Simulation summary

Formula	Symmetry	System	Theory	Remark	Result	experiment
monoclinic ordered Cs1.5Rb0.5HgSn	#6	neutral missing Rb atom, cell size N_atoms = 32	r²SCAN	-	total spin moment m_s of the cell 1 μ_B; largest single-site spin moment (m_max) 0.085 μ_B	-
Mg3Au2Zn2	Cmmm	neutral Au-on-Zn antisite, 28-atom cell	r²SCAN	doubtful	density of states N(E) averaged over approximately E_F ± 0.4 eV 0.255 states/eV per atom	-
tetragonal AlCo2Mo	#123	-	DFT-LDA	-	density of states N(E) averaged over approximately E_F ± 0.2 eV 0.530 states/eV per atom; average v_F 3.598 10⁵ m/s	-
AlTa4C3 MAX phase	-	Ge incorporated on the C sublattice (site 1 of 2), doped with 16.7% germanium	GGA-PBEsol	-	density of states N(E) averaged over approximately E_F ± 0.4 eV 0.438 states/eV per atom	-
AgMnO2	C2/m	(100) surface, 10.7 Å film	PBEsol+SOC	not the ground state	calculated band gap 0.2 eV	bulk AgMnO2 (C2/m): band gap 1.43 eV (powder, indirect optical transition)
monoclinic Sn3S5Se	#8	-	DFT-LDA	doubtful: it includes the strain energy of another functional's geometry	enthalpy of formation -0.5 eV per atom	-
cubic MnWTa2	#225	(1 1 0)-oriented surface, 8.8 Å thick layer	HISS	-	calculated band gap 0.0 eV	-
rhombohedral Rh	#166	(0001)-oriented surface, 4.4 Å thick layer	GGA-PBEsol	-	E_surf 2.3 J/m^2	-